Simulation summary

Calculations on the (0001) surface of α-Ti [P63/mmc] (4.6 Å film) with LDA yield a D(E) averaged from about 0.2 eV below to about 0.2 eV above E<sub>F</sub> of 2.053 states/eV per atom.
With PBE, we obtain for orthorhombic NiGe [Pnma] a ΔE<sub>f</sub> of -0.3 eV atom⁻¹.
Calculations on a freestanding sheet of Mo<sub>3</sub>SSe<sub>5</sub> [Cm] (1 ML) with optB88-vdW (remark: doubtful) yield an E<sub>vac</sub> − E<sub>CBM</sub> of 3.8 eV.
Calculations on a (001)-oriented surface of Na [Pm-3n] (14.1 Å thin film) with PW91 yield a D(E) averaged from about 0.2 eV below to about 0.2 eV above E<sub>F</sub> of 0.501 states/eV per atom.
With PBE, we obtain for PbGe<sub>3</sub> [P3m1] a D(E) averaged from about 0.2 eV below to about 0.2 eV above E<sub>F</sub> of 0.129 states/eV per atom.
As measured, AlTi (P4/mmm) has a formation enthalpy of -72.7 kJ/mol. With PBE, we obtain for γ-AlTi [P4/mmm] a ΔE<sub>f</sub> of -0.4 eV atom⁻¹.
With PBE, we obtain for a neutral V<sub>O</sub> center (next to 1 Hf and 1 Zr) in ordered Hf<sub>0.25</sub>Zr<sub>0.75</sub>O<sub>2</sub> [I-42m] (24-site supercell, all Δμ = 0 relative to the elemental phases) an energy of formation of 5.9 eV.
With PBE, we obtain for ordered Si<sub>0.5</sub>Sn<sub>0.5</sub> [C2/m] a cell volume per atom of 28 Å^3/atom.
With PBE, we obtain for a Ba<sub>Sr</sub> center in Al<sub>2</sub>SrSi<sub>2</sub> [P-3m1] (sublattice concentration 1/6) a D(E) averaged from about 0.4 eV below to about 0.4 eV above E<sub>F</sub> of 0.153 states/eV per atom.
As measured, MgSiN2 (Pna21) has a band gap of 5.6 eV (wurtzite-type superstructure, orthorhombic, powder, X-ray absorption and emission spectroscopy). With PBE, we obtain for beta-NaFeO2-type MgSiN<sub>2</sub> a calculated band-gap energy of 4.0 eV.
Calculations on a (010)-oriented surface of NiCoGeSi [Pmc2<sub>1</sub>] (17.5 Å thin film) with PBEsol yield an average nearest-neighbor distance of 2.270 Å, a geometric slab thickness excluding atomic radii of 16.14 Å and a minimum distance between any two atoms of 2.218 Å.
With PET-OMAD-S (machine-learned potential), we obtain for the (11-20) surface of ZrTiN2 [R-3m] (9.3 Å film) a surface energy σ of 2.8 J/m2.
Calculations on the (100) surface of PtPdGeSi [Pmn21] (5.4 Å film) with PBE yield an average nearest-neighbor distance of 2.433 Å, a geometric slab thickness excluding atomic radii of 3.678 Å and a minimum distance between any two atoms of 2.385 Å.
Calculations on a (0001)-oriented film of Sb (with a thickness of about 15 Å) with LDA yield a work function Φ of 4.6 eV.
With LDA, we obtain for a neutral Sc<sub>Al</sub> center (site 2 of 2) in Al<sub>2</sub>Ga<sub>3</sub>ScN<sub>6</sub> [P3m1] (36-atom supercell) a mean outward relaxation of the nearest neighbours around the defect of 0.143 Å and a largest atomic shift in the host crystal of 0.163 Å.
With r2SCAN, we obtain for a Fe<sub>Zn</sub> center (site 1 of 5) in Zn<sub>5</sub>CdO<sub>6</sub> [P3m1] (sublattice concentration 1/15) (remark: doubtful: the moment doesn't fit the electron count, so bands are partly filled on this k-mesh) a net spin magnetization integrated over the cell of 4.6 Bohr magnetons and a largest local spin magnetic moment μ<sub>spin</sub> of 3.591 Bohr magnetons.
Calculations on a freestanding sheet of ordered BiSbS<sub>1.5</sub>Te<sub>1.5</sub> [C2/m] (1 ML) with revTPSS yield an electron band mass of 0.13 m_e.
Calculations on SnHf<sub>3</sub>Si<sub>2</sub>Ge<sub>2</sub>O<sub>16</sub> [Pmm2] with PBE yield an average distance between Hf and its 6 nearest neighbours of 2.078 Å.
With HSE06@PBE, we obtain for ordered GaSe<sub>0.5</sub>S<sub>0.5</sub> [P3m1] a calculated band-gap energy of 2.0 eV.
Calculations on the (001) surface of PbCrO4 [P21/c] (6.9 Å film) with PET-MAD-S 1.6 (machine-learned potential) yield a surface energy σ of 0.3 J/m2.
Calculations on a freestanding sheet of ordered Sb<sub>2</sub>Se<sub>1.5</sub>Te<sub>1.5</sub> [Pm] (2-layer stack) with r²SCAN+D4 yield a hole effective mass m<sub>h</sub>* harmonically averaged over directions of 2.917 m_e.
With HSE06@PBE, we obtain for a freestanding sheet of ordered In<sub>0.5</sub>Ga<sub>0.5</sub>Se [P3m1] (1 ML) (remark: doubtful) an ionisation energy of 6.3 eV.
Calculations on a neutral V<sub>O</sub> center in Sc<sub>2</sub>CaCO<sub>2</sub> [I4/mmm] (30-atom supercell) with PBE yield a mean outward relaxation of the nearest neighbours around the defect of 0.037 Å and a largest atomic shift in the host crystal of 0.055 Å.
Calculations on Al<sub>2</sub>NP [P3m1] with HSE06 yield a calculated band-gap energy of 0.2 eV.
With PET-OMat-S (machine-learned potential), we obtain for a (100)-oriented surface of CuCo [C2/m] (12.3 Å thin film) a surface energy σ of 1.6 J/m2.
Calculations on a Cu<sub>Ru</sub> center in Al<sub>4</sub>NiRu [R-3m] (sublattice concentration 1/4) with AM05 yield a D(E) averaged from about 0.4 eV below to about 0.4 eV above E<sub>F</sub> of 0.457 states/eV per atom.
With LDA, we obtain for the (110) surface of AuIn2 [Fm-3m] (11.6 Å film) (remark: doubtful) a D(E) averaged from about 0.2 eV below to about 0.2 eV above E<sub>F</sub> of 0.389 states/eV per atom.
With MACE-MPA-0 (machine-learned potential), we obtain for a (010)-oriented surface of ordered Sc<sub>0.6</sub>In<sub>0.4</sub>N [Immm] (6.9 Å thin film) a surface energy σ of 1.1 J/m2.
Calculations on the (11-20) surface of In3P2Sb [P3m1] (8.6 Å film) with HSE06 yield a calculated direct gap E<sub>g</sub>,dir of 1.681 eV.
With rev-vdW-DF2, we obtain for a freestanding sheet of InOBr [Pmmn] (1 ML) a hole effective mass m<sub>h</sub>* harmonically averaged over directions of 1.323 m_e.
With PBE, we obtain for an As<sub>Si</sub> center in RuLaSi [P4/nmm] (sublattice concentration 1/8) a length of lattice vector a of 4.250 Å, a length of lattice vector c of 7.191 Å, a mean dopant-site bond length (CN = 4) of 2.520 Å and a ΔV/V (per-atom volumes) of 0.093 %.
Calculations on SnMgSe<sub>2</sub> [P4/mmm] with MACE-MPA-0 (machine-learned potential) (remark: doubtful: the cell and its end members may not have kept one structure) yield an energy of mixing ΔE<sub>mix</sub> (reference states: SnSe and MgSe, both in space group Fm-3m) of 83.43 meV atom⁻¹.